| formula | symmetry | case | functional | result | experimental value |
|---|---|---|---|---|---|
| BN | F-43m, cubic | cobalt-on-boron substitution | the study of a defect (r²SCAN, against HSE06's band edges) | defect's formation energy in mid-gap, under the growth that favours it 5.51 eV | - |
| CuPt15Se16 (copper platinum selenide) | Fmmm, orthorhombic | - | r2SCAN | largest atomic moment 0.24 μB; magnetisation 0.00 T; lead of parallel spins over the best other order -11 meV per magnetic atom | - |
| Ca5B3N6(100) | Im-3m, cubic | - | r2SCAN | surface energy 0.60 J/m2 | - |
| LaSbOSe2 | P4/nmm, tetragonal | - | HSE06 | calculated band gap 0.16 eV | band gap 1.0 eV (powder, diffuse reflectance) |
| Be2SnSiAs4 | I-4 | - | r²SCAN+rVV10 | elongation of the equilibrium shape 1.05; flatness of the equilibrium shape 1; share of the equilibrium shape on its main form of face 36 %; mean surface energy of the equilibrium shape 1.085 J/m²; formation energy of a 5 nm particle -0.089 eV per atom; sphericity of the equilibrium shape 0.96 | - |
| Co3Sn5Si (cobalt tin silicide) | C2/m, monoclinic | (010) surface | r2SCAN | surface energy 0.86 J/m2 | - |
| Ba5V5O14 (barium vanadium oxide) | P-3m1, trigonal | - | r2SCAN | magnetic moment 0.04 μB/atom | - |
| Ta2B | I4/m | - | r2SCAN | formation energy -0.60 eV/atom | - |
| Mn3FeGe2 | Ibam | - | r2SCAN | energy of the cheapest swap of two unlike atoms -0.09 eV | - |
| Y5SiS4 | I4/m, tetragonal | - | r²SCAN+rVV10 | magnetic moment 0.00 μB/atom | - |
| α-MoB2(10-11) | - | - | r2SCAN | surface energy 0.97 J/m2 | - |
| CaZn10Al2 intermetallic | Fmmm, orthorhombic | - | r2SCAN | formation energy -0.14 eV/atom | - |